Calculated properties

Within SevenNet-l3i5 (machine-learned potential), Ta2NbMoC3 (#160) is found to have a volume of 12.4 Å³ per atom.
Within PBEsol, InAl3PSb3 (R3m) (-3% uniaxial strain along [11-20]) is found to have a volume of 27.7 Å³ per atom.
1T-HfSe2 (#164) (-0.8% uniaxial strain along [1-100]) was studied in PET-MAD-S 1.6+D3(BJ) (machine-learned potential), where its volume equals 25.0 Å³ per atom.
Within optB88-vdW, Ti2CuGe (#123) is found to have a volume of 14.9 Å³ per atom.
Within PBEsol, BaSnO3 (#63) is found to have a volume of 14.6 Å³ per atom. In experiments on BaSnO3 (Pm-3m), the volume is 13.87 Å³/atom (diffraction).
Ti4Ag3Hg (#139) was studied in BEEF-vdW, where its volume equals 17.9 Å³ per atom.
K6Cu2IBr3 (#5) was studied in r²SCAN, where its volume equals 38.3 Å³ per atom.
cubic ZrC was studied in LDA, where its volume equals 12.4 Å³ per atom. As measured, it has a volume of 12.98 Å³/atom (298 K, diffraction).